Task: estimate the hybrid DFT (HSE06) result for a neutral missing Tl atom (site 2 of 2) in dithallium oxide (Tl₂O) in #166 (24-site supercell).
Answer: calculated maximum gap around the Fermi energy 0.283 eV, calculated electronic gap between occupied and empty levels 0.268 eV, cell spin magnetic moment 1 μ_B and maximum local spin moment 0.195 μ_B

Task: estimate the hybrid DFT (HSE06) result for a neutral Sn-on-Pd antisite (site 2 of 2) in Pd₃Sn in #139 (supercell of 32 atoms, under palladium-rich conditions) (remark: doubtful: it includes the strain energy of another functional's geometry).
Answer: formation energy 3.88 eV

Task: estimate the hybrid DFT (HSE06) result for Ni₃Pt₂Y in #191 (remark: doubtful).
Answer: degree of spin polarisation around EF -35.07 % and maximum local spin moment 0.930 μ_B

Q: What does HSE03 give for a sheet of AgSeO3 in P21/m (1 layer)?
A: The density of states N(E) averaged over approximately EF ± 0.2 eV is 0.363 states/eV per atom.

Q: What does DFT (r2SCAN) give for an As₂BaCdSr(100) slab in #36 (d_slab = 9.0 Å)?
A: The electron affinity is 2.81 eV.

Task: estimate the DFT (r2SCAN) result for a neutral Hf-on-Co antisite in CoHfP in #62 (24 atoms per supercell, pure elements as reference).
Answer: formation energy 2.87 eV

Q: What does PET-MAD-S 1.6 (machine-learned potential) give for AgAuTa in #129?
A: The formation energy is -0.07 eV/atom.

Q: What does DFT (r2SCAN) give for Al₁₀GdLuNi₄ in #12?
A: The density of states N(E) averaged over approximately EF ± 0.4 eV is 0.307 states/eV per atom, the degree of spin polarisation around EF is 0.22 % and the maximum local spin moment is 6.835 μ_B.

Task: estimate the hybrid DFT (HSE06) result for InNi₃ in #139.
Answer: calculated Eg 0.00 eV
In experiments on InNi3 (P63/mmc), the band gap is 0 eV (a metal, no gap).

Q: What does DFT (r2SCAN) give for an Ag₃Cu₄(010) slab in #8 (d_slab = 5.5 Å)?
A: The average nearest-neighbour interatomic distance is 2.479 Å, the slab thickness between the outermost nuclei is 4.227 Å and the shortest interatomic distance d_min is 2.360 Å.

Q: What does HSE12+SOC give for AuC₂Rb in #123?
A: The calculated Eg is 3.01 eV.

Task: estimate the DFT (r2SCAN) result for a CuIr₂Ta(100) slab in #139 (d_slab = 5.9 Å).
Answer: work function 4.83 eV

Task: estimate the PET-OMat-S (machine-learned potential) result for Br substituting for Se in La₃Se₄ in #220 (on 1 of 16 sublattice sites).
Answer: energy of substitution 0.70 eV

Q: What does PBEsol+SOC give for C substituting for O (3-fold site) in M-YTaO4 in C2/c (12.5% C)?
A: The calculated electronic gap between occupied and empty levels is 0.566 eV.

Q: What does TM give for the (110) surface of HfZrBi in I4mm (13.2 Å film) (remark: doubtful: it includes the strain energy of another functional's geometry)?
A: The specific surface energy is 1.50 J m⁻².

Q: What does vdW-DF-C09 give for Ru₄ScZr₃ in #166 (remark: doubtful: it includes the strain energy of another functional's geometry)?
A: The formation energy is -0.68 eV/atom.